Computed values

- hexagonal BaMn(CO₃)F₂ (P6₃/m): r2SCAN+U maximum local moment m_max 4.15 Bohr magnetons, spontaneous magnetization 0.00 T, energy advantage of parallel spin alignment over the best alternative arrangement -8 meV per magnetic atom
- Sr3PtPb (Pnma): r2SCAN computed band-gap energy 0.00 eV
- tetragonal germanium dioxide (GeO₂) (I4̄): r2SCAN formation energy from the elements -1.70 eV atom⁻¹; vs experiment: GeO2 (phase not stated): formation enthalpy -580 kJ/mol, or -2 eV/atom (298 K)
- rhombohedral Sr₂CrRuO₆ (R3̄), element: Cr: PBEsol+U+V (U and V by linear response) maximum local magnetic moment (PBEsol+U+V) 2.35 Bohr magnetons
- orthorhombic Ca₂Co₂GaSi₃ (Amm2): r2SCAN net magnetization 0.00 Bohr magnetons per atom
- cubic cesium tin chloride (Pm3̄m): evGW0 computed band-gap energy 1.82 eV; vs experiment: band gap 2.83 eV (cubic perovskite, powder, 300 K, UV-visible diffuse reflectance)
- rhombohedral SnReF₆ (R3̄): r2SCAN formation energy from the elements -2.32 eV atom⁻¹
- rhombohedral CsRb₆GdO₅ (R3): PBE net magnetization 0.54 Bohr magnetons per atom
- tetragonal Mn₄Fe₃S₈ (I4̄m2): r2SCAN+rVV10 atomic volume 20.4 A^3/atom
- cubic NaMgSb (F4̄3m): HSE06 computed band-gap energy 1.80 eV
- monoclinic NbS₂ICl (Cm): r2SCAN+rVV10 net magnetization 0.00 Bohr magnetons per atom
- trigonal SbTeBr (P3m1): vdW-DF3-opt2 atomic volume 32.7 A^3/atom